DFT results

When ordered TiPtGe0.6Si0.4 [#160] is calculated with SevenNet-0 (machine-learned potential), the C44 is 18.45 GPa. We ran PBE on α-sodium metaaluminate [#166] (ε_[1-100] = -1%, uniaxial) and found that its E(ε) − E(0) is 0.946 meV atom⁻¹ and its uniaxial stress (+ tensile, − compressive) is -2.911 GPa. We ran PBEsol on MnSb (manganese antimonide) [#63] and found that its crystallographic density D_x is 8.000 g cm⁻³, its nearest-neighbor distance averaged over all atoms is 2.653 angstrom, its cell parameter a is 3.917 angstrom, its lattice constant b is 6.984 angstrom, its c is 5.363 angstrom and its ⟨d⟩ from the Mn site to its 8 NNs is 2.664 angstrom. In experiments on MnSb (P63/mmc), the density is 6.9 g/cm³. When ordered Ga0.5Al0.5As [#156] is calculated with GFN1-xTB (tight binding), the atomic volume is 22.8 Å^3/atom. We ran PBE+D3(BJ) on SnPt2Se6 [#164] (ε_[0001] = +2%, uniaxial) and found that its electronic density of states near the Fermi level (within about 0.2 eV) is 0.155 states/eV per atom, its E(ε) − E(0) is 0.712 meV atom⁻¹ and its uniaxial stress (+ tensile, − compressive) is 0.542 GPa. We ran revPBE on MnPtNi6 [#123] and found that its E_form is -0.09 eV/atom. When CuRh2O4 [Fd-3m] is calculated with PBEsol, the maximum spin magnetic moment on a single atom is 0.227 μ_B. As measured, CuRh2O4 (tetragonally distorted spinel, I41/amd) has an ordered moment of 0.56 μB (powder, for Cu, 4 K, neutron scattering). We ran PBE+D3(BJ) on ordered InP0.5As0.5 [#156] and found that its calculated band gap is 0.00 eV. We ran r2SCAN on LiB [P63/mmc] and found that its cell parameter a is 4.017 angstrom, its c is 3.097 angstrom, its crystallographic density D_x is 1.362 g cm⁻³ and its nearest-neighbor distance averaged over all atoms is 1.934 angstrom. When AuFeP [#189] is calculated with PET-OMat-S (machine-learned potential), the E_form is 0.28 eV/atom. When WZrSe3Te [P3m1] (on the lattice of WMoSe3Te) is calculated with PBEsol, the electronic density of states near the Fermi level (within about 0.2 eV) is 0.386 states/eV per atom. We ran PBEsol on ScBi2AlO6 [#146] and found that its E_form is -2.33 eV/atom. We ran HSE06@PBE on a 2D sheet of MoO3 (molybdenum(VI) oxide) (both in-plane lattice constants changed by -1.2%) and found that its electron affinity is 6.48 eV. When RbBe2BO3F2 [#155] is calculated with PBEsol, the direction-averaged hole mass m_h (harmonic mean) is 2.507 mₑ. When ordered Hf0.5Zr0.5SiO4 [#119] (external pressure of 5 GPa) is calculated with PBEsol, the cell parameter a is 6.531 angstrom, the c is 5.933 angstrom, the crystallographic density D_x is 5.957 g cm⁻³, the nearest-neighbor distance averaged over all atoms is 1.698 angstrom, the minimum distance from Hf to its nearest neighbors is 2.090 angstrom and the longest Hf bond length in the first coordination shell is 2.238 angstrom. We ran CHGNet 0.3.0 (machine-learned potential) on SnCoPF [P4/mmm] and found that its atomic volume is 17.1 Å^3/atom. When Pt4GeV [#187] (under biaxial strain of +1.2% in the (0001) plane) is calculated with r2SCAN, the net spin moment is 0.32 μ_B/atom. When Cr2As [P4/nmm] (-1% biaxial strain in the (001) plane) is calculated with PBEsol (remark: doubtful), the calculated band gap is 0.00 eV. When pyrite-type ruthenium disulphide is calculated with HSE06@PBE, the calculated band gap is 1.52 eV. When it is measured, the band gap is 1.4 eV. We ran PBE on ordered Ta0.5Nb0.5 [#65] (lattice parameters set to TaMo values) and found that its nearest-neighbor distance averaged over all atoms is 2.759 angstrom and its ⟨d⟩ from the Nb site to its 8 NNs is 2.800 angstrom. When Mo2CoNiSi2 [R-3m] is calculated with PBEsol, the cell parameter a is 3.974 angstrom, the c is 18.70 angstrom, the crystallographic density D_x is 7.120 g cm⁻³ and the nearest-neighbor distance averaged over all atoms is 2.373 angstrom. We ran PBEsol on AlBP2 [#12] (external pressure of 4 GPa) and found that its electronic density of states near the Fermi level (within about 0.2 eV) is 0.240 states/eV per atom. When Ba2TiVS6 [#164] (under biaxial strain of +0.75% in the (0001) plane) is calculated with PBEsol, the atomic volume is 21.7 Å^3/atom. When NaAgCl2 [#123] (under biaxial strain of +0.8% in the (110) plane) is calculated with GW (G0W0@PBE), the calculated band gap is 2.91 eV. When Zn3SiGe2N6 [C2/m] is calculated with LDA, the calculated band gap is 1.00 eV. When MnFeCo2Ni4 [#12] (ε_[001] = -1.2%, uniaxial) is calculated with PBEsol, the cell parameter a is 8.550 angstrom, the lattice constant b is 4.918 angstrom, the c is 4.893 angstrom, the crystallographic density D_x is 9.110 g cm⁻³, the nearest-neighbor distance averaged over all atoms is 2.446 angstrom and the minimum distance from Mn to its nearest neighbors is 2.446 angstrom. When Mg4VN4 [#215] is calculated with PBEsol, the cell parameter a is 4.777 angstrom, the crystallographic density D_x is 3.111 g cm⁻³, the nearest-neighbor distance averaged over all atoms is 2.044 angstrom, the minimum distance from N to its nearest neighbors is 1.993 angstrom and the longest N bond length in the first coordination shell is 2.144 angstrom. We ran GLLB-SC on YScO3 (yttrium scandate) [#194] (ε_[1-100] = -0.8%, uniaxial) and found that its calculated band gap is 6.31 eV. Experimentally, YScO3 (phase not stated) has a band gap of 5.8 eV (film, co-sputtered on Ge). We ran PBE on Pd3Ni3GeSi2 [#174] (under biaxial strain of +0.5% in the (0001) plane) and found that its relative change in the (0001) interplanar spacing is -0.805 %. We ran r2SCAN on wurtzite BeO [P63mc] (+2.4% biaxial strain in the (10-10) plane) and found that its E(ε) − E(0) is 11.49 meV atom⁻¹ and its average in-plane stress (tensile positive) is 11.28 GPa. When La3LuO6 [P3m1] is calculated with PBE, the atomic volume is 15.6 Å^3/atom. When ordered Sn0.25Si0.75C [#38] is calculated with SevenNet-l3i5 (machine-learned potential), the E_form is 0.09 eV/atom.